Simulation summary

crystal	symmetry	case	method	result	measured
LiBePS4	I-4	-	DFT (PBE)	magnetic moment 0.00 μB per atom	-
Ta3Ni5	No. 123	-	DFT (PBE)	ΔHf -0.27 eV/atom	-
Cs2BiPaO6	No. 225	-	r2SCAN meta-GGA	cell volume per atom 16.6 Å³ per atom	-
LaCoGe	No. 109	-	r2SCAN meta-GGA	ρ 6.85 g cm⁻³; energy above the lowest-energy combination of other phases 109 meV atom⁻¹; E_coh 4.70 eV/atom; density of states at the Fermi level 0.60 per eV per atom	-
CaHI (calcium hydride iodide)	No. 129	-	r2SCAN meta-GGA	cell volume per atom 24.5 Å³ per atom	volume 24.70 Å³/atom (diffraction)
WF4 (tungsten(IV) fluoride)	No. 69	-	r²SCAN+U+rVV10	cell volume per atom 12.5 Å³ per atom	-
CrPt6Ga	Fm-3m	-	DFT (PBE)	maximum on-site magnetic moment 2.74 Bohr magnetons; magnetic polarization J 0.25 T; absolute spin polarisation at the Fermi level 35 %; energy by which FM order is favored over the best competing order 96 meV per magnetic atom	-
CuSb2Xe4F20	No. 82	-	r²SCAN+rVV10	cell volume per atom 17.6 Å³ per atom	-
MgTi3N	No. 221	-	r2SCAN meta-GGA	incompressibility 149 GPa	-
NbPSe3	No. 148	-	r2SCAN meta-GGA	ΔHf -0.38 eV/atom	-
HfNbMo	No. 91	-	DFT (PBE)	incompressibility 170 GPa	-
K2PbO3 (potassium metaplumbate)	No. 36	start: r²SCAN	G0W0@r²SCAN	lowest direct r2SCAN+G0W0 bandgap 3.36 eV; energy of the minimum direct gap above Eg in r²SCAN-based G₀W₀ 0.02 eV	-
CuCl2 (copper dichloride)	No. 122	-	r²SCAN+rVV10	incompressibility 14 GPa	-
Zn4Ni2GeO8	No. 139	-	DFT (PBEsol)	maximum on-site magnetic moment 1.34 Bohr magnetons; magnetic polarization J 0.00 T; energy by which FM order is favored over the best competing order -300 meV per magnetic atom	-
KPbBi	No. 186	-	r²SCAN+rVV10	modulus of elasticity in shear 11 GPa; elastic modulus 29 GPa	-
ScNiRhSi3	I4/mmm	-	r2SCAN meta-GGA	cell volume per atom 14.8 Å³ per atom	-